WMn2 (Fd-3m), Cr substituting for Mn, 1 in 16 by HSEsol => density of states within about 0.4 eV of the Fermi energy 0.798 states/eV per atom
CdHg2ZnS4 (R3m, No. 160) by GW (G₀W₀@HSE06) => calculated widest band gap in the vicinity of the Fermi level 1.236 eV, calculated gap between the highest occupied and lowest unoccupied levels 1.236 eV
Na2MnSiSe4 (P-4, No. 81), neutral Mn-on-Na antisite defect (site 3 of 3), 32-atom cell by r2SCAN => net spin magnetic moment per cell 4.032 μB, max. atomic spin moment ms 4.440 μB
In6AlP3As4 (Cm, No. 8), S replacing As (site 4 of 4), 1 in 12 by MS1 => density of states within about 0.4 eV of the Fermi energy 0.370 states/eV per atom
TiTa2NbMo4 (R-3m), (11-20) surface, 4.5 Å film by HSE12 => work function Φ 4.64 eV
CoV (Pm-3m, No. 221) by PBEsol+DMFT => maximum dynamically screened moment of a d shell in the paramagnetic state 0.831 μB, largest instantaneous d-shell magnetic moment 1.987 μB, quasiparticle mass enhancement 1/Z 2.269
SrPdAgSi2(100) surface (I-4m2, No. 119), 6.5 Å film by r2SCAN => work function Φ 3.85 eV
AuAl (Pnma, No. 62), Tl replacing Al, 12.5% Tl by HSEsol => density of states within about 0.4 eV of the Fermi energy 0.184 states/eV per atom
demicheleite-(I) (bismuth thioiodide) (Pnma, No. 62), neutral Bi vacancy defect, 24-atom cell, from the pure elements by MACE-MPA-0+D3(BJ) (machine-learned potential) => formation enthalpy 2.83 eV
MgTi2Sn (P4/mmm, No. 123), In replacing Mg, 1 in 8 by r2SCAN => substitution energy -0.37 eV
AgIn2Ga9 (P4/mmm, No. 123), neutral Ga vacancy defect (site 2 of 4), 24-atom cell by HSE06 => density of states within about 0.4 eV of the Fermi energy 0.349 states/eV per atom
CuGeO3, neutral O vacancy (site 2 of 3) in a sheet, 30-atom cell, from the pure elements by MACE-MPA-0 (machine-learned potential) (remark: not the ground state) => formation enthalpy 2.95 eV
RuFeP2 (Pmc2_1, No. 26) by PBEsol+DMFT => maximum dynamically screened moment of a d shell in the paramagnetic state 0.259 μB, largest instantaneous d-shell magnetic moment 1.642 μB, quasiparticle mass enhancement 1/Z 1.368
NiTi (Pnma, No. 62) by MEAM (force field) => mean atomic volume 13.2 Å^3/atom; vs experimental value: NiTi (P21/m): volume = 13.69 Å³/atom (diffraction)
HfZr3S8, Te replacing S (next to 3 Zr) in a sheet, 1 in 24 by N12 => electron affinity (EA) 5.06 eV
Mg2LaPd (Cmcm, No. 63) by r²SCAN+rVV10 => density of states within about 0.4 eV of the Fermi energy 0.535 states/eV per atom
LiMnF4 (P21/c) by HISS => max. atomic spin moment ms 3.465 μB
Zr5Ru4Ni (P4/mmm, No. 123) by HSE06 (remark: doubtful: it includes the strain energy of another functional's geometry) => E_form -0.75 eV/atom
Y3BiO6 (R-3), Ge substituting for Bi (site 2 of 2), 1 in 4 by r²SCAN+rVV10 => net spin magnetic moment per cell 1 μB, max. atomic spin moment ms 0.269 μB
Hf2GeSb (R3m, No. 160), Ga replacing Sb, 1 in 13 by r²SCAN+SOC => density of states within about 0.4 eV of the Fermi energy 0.507 states/eV per atom
GaSb (P42/mnm), neutral Sb vacancy, 32-atom cell, Ga-rich by PET-OMAD-S (machine-learned potential) => formation enthalpy 2.37 eV
Hf3Zr2C4N (R-3m, No. 166), neutral Hf vacancy defect (site 1 of 2), 30-atom cell, from the pure elements by PBEsol (remark: doubtful: it relaxed to a cell whose proportions differ from the given one's by over 8%) => formation enthalpy 9.35 eV
MnGa4 (R-3m, No. 166), Hf replacing Mn, 1 in 6 by PBEsol => cell length a 7.925 angstrom, unit-cell edge length c 4.863 angstrom, mean dopant-site bond length (CN = 8) 2.540 angstrom, ΔV/V (per-atom volumes) 5.015 %
BaOsTeO6 (P312, No. 149), neutral interstitial Li, 27-atom cell by r²SCAN+SOC (remark: doubtful: the moment doesn't fit the electron count, so bands are partly filled on this k-mesh) => net spin magnetic moment per cell 4.661 μB, max. atomic spin moment ms 1.274 μB, maximum absolute site-resolved orbital moment m_orb 0.111 μB
CoSn2 (cobalt distannide) (I4/mcm, No. 140), (101) surface, 4.1 Å film by PBEsol => density of states within about 0.2 eV of the Fermi energy 0.921 states/eV per atom, DOS spin polarization near EF -37.67 %, max. atomic spin moment ms 0.510 μB
Li2O (Pnma), Pd substituting for Li (3-fold site), 12.5% Pd by HSE06 => calculated widest band gap in the vicinity of the Fermi level 1.890 eV, calculated gap between the highest occupied and lowest unoccupied levels 1.890 eV, net spin magnetic moment per cell 1 μB, max. atomic spin moment ms 0.691 μB; vs experimental value: undoped Li2O (Fm-3m): band gap = 8.0 eV (single crystal)
MgY2GeO6 (R-3, No. 148) by HISS => CBM effective mass 0.88 m_0
Hf2Zr2SSe7 (P3m1), neutral S vacancy, 48-atom cell by rVV10 (remark: doubtful: the moment doesn't fit the electron count, so bands are partly filled on this k-mesh) => net spin magnetic moment per cell 1.068 μB, max. atomic spin moment ms 0.119 μB
CaY2O2(101) surface (I4/mmm, No. 139), 11.3 Å film by r2SCAN => surface energy per unit area 0.82 J/m²
Zr3C2(11-20) surface (R-3m, No. 166), 8.3 Å film by r2SCAN => calculated VBM–CBM gap 0.00 eV
SrCa2Zn2 (C2/m, No. 12), La replacing Sr, 1 in 5 by r²SCAN+SOC => density of states within about 0.4 eV of the Fermi energy 0.818 states/eV per atom
MgScZr2(110) surface (Pmm2, No. 25), 5.1 Å film by r2SCAN => surface energy per unit area 1.30 J/m²